Crystal	Symmetry	System	Method	Remark	Result	experiment
CsLiPtF6	P312, No. 149	-	DFT (PBEsol)	doubtful	effective mass of electrons 4.45 mₑ	-
Sr2TeI2	P-3m1, No. 164	-	HSE06+BSE	-	E_b (lowest direct exciton) 0.650 eV; lowest bright exciton energy 3.449 eV; refractive index at 589 nm including excitonic effects 2.383	-
ReFeB2	Amm2	-	r2SCAN+rVV10	-	total magnetic moment per atom 0.56 Bohr magnetons per atom	-
Cs2BrClF4	P2/m, No. 10	-	hybrid DFT (HSE06)	-	theoretical energy gap 5.34 eV	-
YTaAs	I4/mmm, No. 139	+2.25% biaxial strain in the (001) plane, other dimensions held	DFT (PBEsol)	without LO-TO splitting	top zone-centre optical mode 206 cm⁻¹	-
SrRuO4F	C2/m, No. 12	-	DFT (r2SCAN)	without LO-TO splitting	top zone-centre optical mode 933 cm⁻¹	-
Ti4WCo3	P4/mmm	-	HSE12	-	theoretical energy gap 0.00 eV	-
IrNiCuAl	F-43m, No. 216	-	DFT (r2SCAN)	-	electron-phonon coupling strength λ 0.140; mean free path of electrons at 300 K 18.82 nm	-
Mg2Cu6B	Fm-3m	-	BEEF-vdW	-	volume per atom 13.2 A^3/atom	-
LaGa2Ge2	I4/mmm, No. 139	-	DFT (r2SCAN)	-	a 4.784 Å; c-axis length 9.263 Å; crystal density 6.635 g/cc; nearest-neighbor distance averaged over all atoms 2.709 Å	-
MoTi5N6	P4/mmm, No. 123	-	GFN1-xTB (tight binding)	-	volume per atom 9.2 A^3/atom	-
Ba2SrO3	Cmcm, No. 63	at 1.5 GPa	DFT (r2SCAN)	-	lowest ω_opt(Γ) (< 0 if imaginary) 89.20 cm⁻¹; average electronic part of the relative permittivity 4.064; direction-averaged n(0) 2.016	-
FeHfF6	R-3m, No. 166	-	r2SCAN+rVV10	-	maximum local spin moment 3.618 μ_B	-
Li2ScTlS2Se2	P1, No. 1	-	hybrid DFT (HSE06)	-	volume per atom 25.0 A^3/atom	-
Zn5Se4Te	I-4m2	-1% biaxial strain in the (100) plane	hybrid DFT (HSE06)	-	c-axis length 28.60 Å; crystal density 5.337 g/cc; nearest-neighbor distance averaged over all atoms 2.481 Å; shortest Te–neighbor distance in the first coordination shell 2.601 Å; longest Te–X distance (X = first-shell neighbor) 2.608 Å; lattice strain perpendicular to the (100) planes 0.737 %	-
NbW3CN3	P3m1, No. 156	-	DFT (PBEsol)	-	electrical resistivity at 300 K 38.1 micro-ohm cm	-
ScAlN2	I4_1/amd, No. 141	-1.5% biaxial strain in the (110) plane	hybrid DFT (HSE06)	-	theoretical energy gap 1.99 eV	-
Cd2HgZnS4	P-4m2	-	DFT (r2SCAN)	-	crystal density 5.361 g/cc; nearest-neighbor distance averaged over all atoms 2.475 Å; a 4.056 Å; c-axis length 11.65 Å; mean distance between the sulfur site and the 4 closest atoms 2.499 Å	-
Nb2MoO8	P1, No. 1	+0.8% biaxial strain in the (001) plane	DFT (PBEsol)	-	strain energy 1.161 meV atom⁻¹; ⟨σ_∥⟩ (tension positive) 1.628 GPa	-
TaMo3N4	P-3m1, No. 164	-	hybrid DFT (HSE06)	-	K_0 388 GPa	-
Ta2W3Ru2	R-3m	-	hybrid DFT (HSE06)	-	DOS within ~0.2 eV of E_F 0.580 states/eV per atom	-
Pb2CdSn3S6	C2/m, No. 12	-	MS0	-	effective mass of electrons 0.19 mₑ	-
AgAlSiO4	I-4	-	DFT (PBEsol)	-	theoretical energy gap 2.09 eV	-
TeBr3	Cm, No. 8	at 1 GPa	SCAN+rVV10	-	volume per atom 31.7 A^3/atom	-
Nb3Pd	P4/mmm, No. 123	-	AM05	doubtful	DOS within ~0.2 eV of E_F 1.050 states/eV per atom	-
PtIn2	Fm-3m	-	RPA@r2SCAN	-	enthalpy of formation -0.54 eV per atom	-
SnI2 (stannous iodide)	R-3m, No. 166	on the lattice of PbI2	LDA (VWN)	-	theoretical energy gap 1.68 eV	SnI2 (C2/m): optical gap 2.57 eV (the direct exciton band, at 13 K, by polarised reflectivity, on a single crystal)
Ni5Sn	Cmmm, No. 65	-	DFT (LDA)	doubtful: it includes the strain energy of another functional's geometry	enthalpy of formation -0.12 eV per atom	-
SrTeSO6	R3	-	DD-r2SCANH	-	theoretical energy gap 6.87 eV	-
SnGeSi6	Pmm2, No. 25	at 2 GPa	MS2	-	volume per atom 21.5 A^3/atom	-
Ga3PAs2	P63mc	-	DFT (PBEsol)	without LO-TO splitting	top zone-centre optical mode 367 cm⁻¹	-
TaNbW2Mo8	P-1, No. 2	+2.4% biaxial strain in the (100) plane, other dimensions held	hybrid DFT (HSE06)	-	DOS within ~0.4 eV of E_F 0.388 states/eV per atom; strain energy 34.74 meV atom⁻¹; ⟨σ_∥⟩ (tension positive) 13.76 GPa	-